DFT results

Q: What does GGA-PBEsol give for Cd5S3Te2 (I-4m2) (remark: without LO-TO splitting)?
A: The highest-frequency Γ mode without LO–TO splitting is 266 1/cm.

Task: estimate the GGA-PBEsol result for LaGaSeS (Pm) (remark: without LO-TO splitting).
Answer: highest-frequency Γ mode without LO–TO splitting 227 1/cm

Q: What does r²SCAN give for half-Heusler TiRhBi (remark: without LO-TO splitting)?
A: The highest-frequency Γ mode without LO–TO splitting is 210 1/cm.

Q: What does GGA-PBEsol give for ordered MgS0.5Te0.5 (P3m1) (+2.25% biaxial strain in the (0001) plane) (remark: without LO-TO splitting)?
A: The highest-frequency Γ mode without LO–TO splitting is 338 1/cm.

Q: What does r²SCAN give for NaCdIrH6 (F-43m) (remark: without LO-TO splitting)?
A: The highest-frequency Γ mode without LO–TO splitting is 2140 1/cm.

Q: What does GGA-PBEsol give for CaLaNi (Cmcm) (remark: without LO-TO splitting)?
A: The highest-frequency Γ mode without LO–TO splitting is 166 1/cm.

Q: What does GGA-PBEsol give for K2NaBi (P63/mmc) (-3% biaxial strain in the (0001) plane) (remark: without LO-TO splitting)?
A: The highest-frequency Γ mode without LO–TO splitting is 165 1/cm.

Task: estimate the AM05 result for Na2HgSiS4 (I-42m) (-4.5% uniaxial strain along [110]) (remark: without LO-TO splitting).
Answer: highest-frequency Γ mode without LO–TO splitting 549 1/cm

Task: estimate the PET-MAD-S 1.6 (machine-learned potential) result for NiPtPd8Bi2 (C2/m) (remark: without LO-TO splitting).
Answer: highest-frequency Γ mode without LO–TO splitting 186 1/cm

Task: estimate the GGA-PBEsol result for ZrNbSn (I4/mmm) (+2% biaxial strain in the (110) plane) (remark: without LO-TO splitting).
Answer: highest-frequency Γ mode without LO–TO splitting 234 1/cm

Task: estimate the HISS result for MnPd2Pt (P4/mmm) (remark: without LO-TO splitting).
Answer: highest-frequency Γ mode without LO–TO splitting 221 1/cm

Q: What does r²SCAN give for Sc2ZnIn (P4/mmm) (+4.5% shear strain between [100] and [001]) (remark: without LO-TO splitting)?
A: The highest-frequency Γ mode without LO–TO splitting is 230 1/cm.

Q: What does r²SCAN give for Cu3Sn (P6_3/mmc) (+0.75% shear strain between [1-100] and [11-20]) (remark: without LO-TO splitting)?
A: The highest-frequency Γ mode without LO–TO splitting is 224 1/cm.

Q: What does GGA-PBEsol give for MgCdPd3Si (R3m) (remark: without LO-TO splitting)?
A: The highest-frequency Γ mode without LO–TO splitting is 368 1/cm.

Q: What does GGA-PBEsol give for SrCdO2 (Pnma) (on the lattice of SrZnO2) (remark: without LO-TO splitting)?
A: The highest-frequency Γ mode without LO–TO splitting is 594 1/cm.

When SrO (Fm-3m) is measured, the highest zone-centre phonon is 227 cm⁻¹ (infrared dielectric response).
Task: estimate the sX-LDA result for rock salt SrO (remark: doubtful: the cell isn't fully relaxed; without LO-TO splitting).
Answer: highest-frequency Γ mode without LO–TO splitting 239 1/cm